{"formula": "Si7Ge2Sn5", "sg": "R3m, rhombohedral", "case": "external pressure of 4 GPa", "xc": "DFT (r2SCAN)", "cell volume per atom [Å3/atom]": 24.2}
{"formula": "C6H4BrNO", "sg": "P21, monoclinic", "case": "external pressure of 8 GPa", "experiment": "C6H4BrNO (P21) at ambient pressure: volume = 11.84 Å³/atom (100 K, diffraction)", "xc": "rVV10", "cell volume per atom [Å3/atom]": 9.0}
{"formula": "eta-uranium trioxide", "experiment": "UO3 (Pm-3m): volume = 18.06 Å³/atom (diffraction)", "xc": "hybrid DFT (HSE06)", "cell volume per atom [Å3/atom]": 13.7}
{"formula": "KCaSbCl6", "sg": "P312, trigonal", "xc": "DFT-PBEsol", "cell volume per atom [Å3/atom]": 31.1}
{"formula": "TaPd", "sg": "P4/nmm, tetragonal", "xc": "DFT-PBEsol", "cell volume per atom [Å3/atom]": 16.1}
{"formula": "Ir2Ni", "sg": "P-3m1, trigonal", "case": "+1.5% isotropic strain within the (11-20) plane", "xc": "DFT-PBEsol", "cell volume per atom [Å3/atom]": 13.3}
{"formula": "Cs2Hg2Te3", "sg": "C2/m, monoclinic", "xc": "hybrid DFT (HSE06)", "cell volume per atom [Å3/atom]": 43.5}
{"formula": "Sn2BiScSe2S3", "sg": "Cm, monoclinic", "xc": "DFT-PBEsol", "cell volume per atom [Å3/atom]": 25.5}
{"formula": "scandium tantalate", "sg": "P21, monoclinic", "xc": "DFT-PBEsol", "cell volume per atom [Å3/atom]": 10.8}
{"formula": "VSn2PtSe8", "sg": "P3m1, trigonal", "xc": "rVV10", "cell volume per atom [Å3/atom]": 24.3}
{"formula": "Mn2CoPt2Pd3", "sg": "Amm2, orthorhombic", "case": "external pressure of 5 GPa", "xc": "DFT-PBEsol", "cell volume per atom [Å3/atom]": 13.5}
{"formula": "Hg2Zn3Se4Te", "sg": "R3m, rhombohedral", "case": "external pressure of 6 GPa", "xc": "hybrid DFT (HSE06)", "cell volume per atom [Å3/atom]": 24.5}
{"formula": "NbSn3SSe7", "sg": "P3m1", "xc": "r²SCAN+D3(BJ)-ATM", "cell volume per atom [Å3/atom]": 25.0}
{"formula": "Sc4Rh3Cu", "sg": "P4/mmm", "xc": "DFT-PBEsol", "cell volume per atom [Å3/atom]": 16.4}
{"formula": "RuCo2NiGe4", "sg": "Pm, monoclinic", "xc": "MACE-MPA-0 (machine-learned potential)", "cell volume per atom [Å3/atom]": 13.9}
{"formula": "Cr3AlN2", "sg": "P63/mmc, hexagonal", "xc": "hybrid DFT (HSE06)", "cell volume per atom [Å3/atom]": 11.2}
{"formula": "CsLi2Br3", "sg": "P-4m2", "xc": "r²SCAN-L", "cell volume per atom [Å3/atom]": 29.3}
{"formula": "MgSr2PdO5", "sg": "Immm, orthorhombic", "xc": "PET-MAD-S 1.6 (machine-learned potential)", "cell volume per atom [Å3/atom]": 14.0}
{"formula": "Hg3ZnS2Se2", "sg": "P3m1, trigonal", "case": "uniaxial [1-100] strain of +0.5%", "xc": "DFT (r2SCAN)", "cell volume per atom [Å3/atom]": 26.2}
{"formula": "NbW3SSe7", "sg": "P3m1, trigonal", "case": "external pressure of 3 GPa", "xc": "GFN1-xTB (tight binding)", "cell volume per atom [Å3/atom]": 17.5}
{"formula": "NaYIn2Cl6", "sg": "R3", "xc": "DFT-PBEsol", "cell volume per atom [Å3/atom]": 28.5}
{"formula": "YPd5Al4", "sg": "P4/mmm, tetragonal", "case": "uniaxial [100] strain of -1.5%", "xc": "hybrid DFT (HSE06)", "cell volume per atom [Å3/atom]": 15.4}
{"formula": "Cu2HgSnS4", "sg": "I-42m", "xc": "DFT (r2SCAN)", "cell volume per atom [Å3/atom]": 21.3}
{"formula": "RbBaRhF6", "sg": "F-43m", "xc": "DFT (LDA)", "cell volume per atom [Å3/atom]": 14.3}
{"formula": "bismite (bismuth oxide)", "case": "uniaxial [100] strain of +1%", "experiment": "unstrained Bi2O3 (P21/c): volume = 16.51 Å³/atom (diffraction)", "xc": "DFT-PBEsol", "cell volume per atom [Å3/atom]": 16.3}
{"formula": "BaLaS2Br", "sg": "P4/nmm, tetragonal", "xc": "DFT-PBEsol", "cell volume per atom [Å3/atom]": 28.5}
{"formula": "C5H6N2O5", "sg": "P-1, triclinic", "experiment": "volume = 9.51 Å³/atom (298 K, diffraction)", "xc": "PET-MAD-S 1.6+D3(BJ) (machine-learned potential)", "cell volume per atom [Å3/atom]": 9.1}
{"formula": "gamma-CuTi-type TiAg", "case": "uniaxial [110] strain of -0.8%", "experiment": "unstrained TiAg (P4/mmm): volume = 17.17 Å³/atom (diffraction)", "xc": "EAM (force field)", "cell volume per atom [Å3/atom]": 17.7}
{"formula": "Nb5Te2", "sg": "I4/mmm, tetragonal", "case": "-2% isotropic strain within the (001) plane", "xc": "rev-vdW-DF2", "cell volume per atom [Å3/atom]": 20.6}
{"formula": "Pd9CuSn2", "sg": "P4/mmm", "xc": "PET-OMat-S (machine-learned potential)", "cell volume per atom [Å3/atom]": 15.8}
{"formula": "ordered HgSe0.8Te0.2", "sg": "R3m, rhombohedral", "case": "+3% isotropic strain within the (0001) plane", "xc": "SOGGA11", "cell volume per atom [Å3/atom]": 35.3}
{"formula": "GeH3Cl", "sg": "Cmc21", "case": "+2% biaxial strain in the (001) plane", "xc": "r²SCAN+D3(BJ)", "cell volume per atom [Å3/atom]": 16.3}